Simulation summary

| Compound | Symmetry | Method | Formation energy per atom [eV/atom] | experiment |
|---|---|---|---|---|
| trigonal Li10Zn8N9 | #157 | r²SCAN | -0.38 | - |
| NiAs-type magnesia | - | r2SCAN+U | -2.89 | MgO (rock salt, Fm-3m): formation enthalpy -143.9 kcal/mol |
| β-PdCu | - | revTPSS | -0.11 | formation enthalpy -25.3 kJ/mol |
| orthorhombic Li2GaTi2IrO8 | #19 | r2SCAN+U | -2.45 | - |
| orthorhombic NdYN2 | #33 | r²SCAN | -1.67 | - |
| orthorhombic Li2CaTiO4 | #31 | r²SCAN | -2.93 | - |
| monoclinic Y3RuTe2 | #12 | r²SCAN | -1.10 | - |
| triclinic Ba4Ni3V(P2O7)4 | #1 | r2SCAN+U | -2.66 | - |
| tetragonal BeSiAs2 | #115 | r²SCAN | -0.29 | - |
| monoclinic RbLa2Ti2TaO10 | #14 | r²SCAN | -3.37 | - |
| orthorhombic ScCrTa2O8 | #44 | HSE06 | -3.00 | - |
| HoNi6Pt24Pb | P4/mmm | r²SCAN | -0.19 | - |
| monoclinic MgVP4O12 | #15 | r2SCAN+U | -2.57 | - |
| cubic Yb3AsN | #221 | r²SCAN | -1.29 | - |
| tetragonal Mg2Ru4Al3 | #139 | r²SCAN | -0.44 | - |
| GdIn7TeSe19 | P21 | r2SCAN+rVV10 | -0.53 | - |
| ScWRu2 | Fm-3m | r²SCAN | -0.27 | - |
| orthorhombic Ba3SnGe3Se | #42 | r²SCAN | -1.08 | - |
| rhombohedral LiTiIO6 | #148 | r2SCAN+rVV10 | -1.62 | - |
| tetragonal Ga5As4 | #119 | r2SCAN+rVV10 | -0.35 | - |
| orthorhombic Ca9As2S6 | #62 | r²SCAN | -2.11 | - |
| tetragonal Mg4Cd10SiTe16 | #121 | r2SCAN+rVV10 | -0.56 | - |
| trigonal CaMg3Pt2Ga2 | #156 | GGA-PBEsol | -0.64 | - |
| rhombohedral NiRhCu2ZnAl3 | #160 | r²SCAN | -0.53 | - |